W₄Ta₂C₃N₃ (P3m1, no. 156) | HSE06 | volume per atom: 10.4 A^3/atom
InB₃NP₃ (Pm, no. 6) | PBEsol | volume per atom: 13.1 A^3/atom
MoPd3Si5 (P3m1) | r2SCAN | volume per atom: 16.2 A^3/atom
Cr₂B₃ (Cmcm, no. 63), uniaxial strain ε = -0.5% along [010] | BEEF-vdW | volume per atom: 7.8 A^3/atom [expt.: unstrained Cr2B3 (Cmcm): volume 8.10 Å³/atom (diffraction)]
Co2NiGa (P4/mmm) | LDA | volume per atom: 10.7 A^3/atom
HgNaBr₃ (Pm3̄m, no. 221) | r2SCAN | volume per atom: 34.0 A^3/atom
CoIrLaO₆ (P312, no. 149) | GAM | volume per atom: 13.2 A^3/atom
PaAsSe (P4/nmm) | AM05 (remark: doubtful) | volume per atom: 21.3 A^3/atom